We ran vdW-DF-C09 on ordered HgSe0.5Te0.5 (P3m1) and found that its atomic volume is 31 Å3/atom.
We ran PBEsol on Ce1 Ni2 Si2 (I4/mmm) and found that its atomic volume is 15 Å3/atom. As measured, it has a volume of 15.49 Å³/atom (diffraction).
We ran PET-OMat-S (machine-learned potential) on Ge2 Na1 (P-3m1) and found that its atomic volume is 25 Å3/atom.
When Co3NiSi4 (R3) is calculated with GFN1-xTB (tight binding), the atomic volume is 12 Å3/atom.